CHGNet 0.3.0 (machine-learned potential) run on ZrGe₃O₈ (Pm) finished: V/N = 14 A^3/atom
PBE run on Ge3N4 (I-43d) finished: V/N = 12 A^3/atom
PBE run on In₂GaAlS₆ (P-6m2), at 1 GPa finished: V/N = 21 A^3/atom
PBE run on A15 Nb₃Ga finished: V/N = 17 A^3/atom [experiment: volume 17.21 Å³/atom (diffraction)]
PET-OMAD-S (machine-learned potential) run on ordered Mg₀.₅Zn₀.₅O (P-6m2), +0.8% uniaxial strain along [0001] finished: V/N = 11 A^3/atom
PET-OMat-S (machine-learned potential) run on SnGe₂SiO₈ (Cmm2) finished: V/N = 10 A^3/atom
PET-MAD-S 1.6 (machine-learned potential) run on W₂O₃S₃ (Cmm2) finished: V/N = 25 A^3/atom
GFN1-xTB (tight binding) run on SnSi₂Ge₃ (Imm2), -1.2% biaxial strain in the (001) plane finished: V/N = 24 A^3/atom
LDA run on Sr₂TiNbO₆ (P4/mmm) finished: V/N = 12 A^3/atom
PBE+D3 run on trigonal Te (P3₁21) finished: V/N = 34 A^3/atom [experiment: volume 33.77 Å³/atom (diffraction)]
LDA run on Hg2SeTe (P-4m2), -4.5% uniaxial strain along [001] finished: V/N = 31 A^3/atom
PBE+D3(BJ) run on W3MoSe2Te6 (Pm) finished: V/N = 24 A^3/atom
PET-MAD-S 1.6+D3(BJ) (machine-learned potential) run on Mg₂SO (P4/mmm), -0.5% biaxial strain in the (001) plane finished: V/N = 14 A^3/atom
PBE run on ScIn₂GaO₆ (R3), +1% biaxial strain in the (0001) plane finished: V/N = 12 A^3/atom
MACE-MPA-0+D3(BJ) (machine-learned potential) run on HfPtS₄ (P2/m), -1% uniaxial strain along [100] finished: V/N = 20 A^3/atom
CHGNet 0.3.0 (machine-learned potential) run on cubic ZnS finished: V/N = 20 A^3/atom [experiment: volume 19.09 Å³/atom (diffraction)]
PBE run on ZnFeCr₄S₈ (F-43m) (remark: not the ground state) finished: V/N = 18 A^3/atom
PET-OMat-S (machine-learned potential) run on Ge8S3Se5 (C2/m) finished: V/N = 22 A^3/atom
PBEsol run on Sr₃Mg₃N₄ (P2/m) finished: V/N = 18 A^3/atom
MS2 run on wurtzite CdS (P6₃mc) finished: V/N = 25 A^3/atom [experiment: volume 25.12 Å³/atom (diffraction)]
PBE run on ordered Mg₀.₅Cd₀.₅S (R3m), -1.5% biaxial strain in the (10-10) plane finished: V/N = 25 A^3/atom
BLYP run on ordered KCl₀.₅Br₀.₅ (R-3m) finished: V/N = 37 A^3/atom
r²SCAN run on HgZnSTe (P3m1) finished: V/N = 27 A^3/atom
r²SCAN run on IrSn₂ (Fm-3m) finished: V/N = 22 A^3/atom [experiment: volume 21.22 Å³/atom (diffraction)]